Computed values

* PdAl<sub>3</sub> (space group P2<sub>1</sub>/m), Cd<sub>Al</sub> center (3-fold site), 5.56% Cd substitution: PBEsol a 3.318 Å, lattice parameter b 8.169 Å, unit cell dimension c 4.983 Å, average of the 3 shortest interatomic distances from the doping site 2.767 Å, change in average atomic volume 1.104 %
* YScCS (space group R3m), (11-20) surface, 5.3 Å thick: HSE06 electron affinity (EA) 2.62 eV
* InNiGe (space group F-43m), (110) surface, 4.2 Å thick: LDA (remark: doubtful: it includes the strain energy of another functional's geometry) surface energy σ 1.16 J/m^2
* HfGe<sub>4</sub>SiN<sub>8</sub> (space group R3m), C<sub>N</sub> center (next to 1 Si), sublattice concentration 1/32: HSE06 (remark: doubtful: it includes the strain energy of another functional's geometry) ΔE<sub>sub</sub> 3.33 eV
* Mg7In2Ga2 (space group C2/m): rMS-RPBEl (remark: doubtful: it includes the strain energy of another functional's geometry) formation enthalpy -0.09 eV atom⁻¹
* orthorhombic MgGeN2 (space group Pna21), P substituting for N (site 2 of 2), 1 in 16: HSE06 calculated largest E<sub>g</sub> near the Fermi energy 3.411 eV, calculated energy gap between occupied and unoccupied states 3.411 eV; vs measured: MgGeN2 (Pna21): band gap = 4.28 eV (film, optical transmittance)
* NbNiSi (space group P4/nmm): MACE-MPA-0 (machine-learned potential) G<sub>Hill</sub> 97.02 GPa, VRH Young's modulus 251.9 GPa, elastic tensor component C<sub>11</sub> 278.1 GPa, elastic tensor component C<sub>12</sub> 175.9 GPa, elastic tensor component C<sub>13</sub> 154.3 GPa, elastic tensor component C<sub>33</sub> 350.0 GPa
* alpha-yttrium pyrosilicate (space group P-1): r2SCAN calculated largest E<sub>g</sub> near the Fermi energy 5.465 eV, calculated energy gap between occupied and unoccupied states 5.465 eV
* Y<sub>4</sub>Sc<sub>3</sub> (space group I4/mmm), (101) surface, 3.4 Å thick: HSE06 (remark: doubtful: it includes the strain energy of another functional's geometry) surface energy σ 1.14 J/m^2
* CoCu<sub>5</sub>Al (space group I4mm): SevenNet-0 (machine-learned potential) G<sub>Hill</sub> 43.99 GPa, VRH Young's modulus 120.5 GPa, elastic tensor component C<sub>11</sub> 217.9 GPa, elastic tensor component C<sub>12</sub> 107.4 GPa, elastic tensor component C<sub>13</sub> 139.3 GPa, elastic tensor component C<sub>33</sub> 183.4 GPa
* Y<sub>6</sub>Si<sub>2</sub>PTe<sub>3</sub> (space group C2/m), C<sub>i</sub><sup>0</sup> center, cell size N<sub>atoms</sub> = 36: r2SCAN greatest distance moved by any host atom 0.259 Å
* Hf3ZrS7Se (space group P3m1), neutral S vacancy (site 4 of 7), 36-atom cell, from the pure elements: LDA (remark: doubtful: it includes the strain energy of another functional's geometry) energy of formation 4.00 eV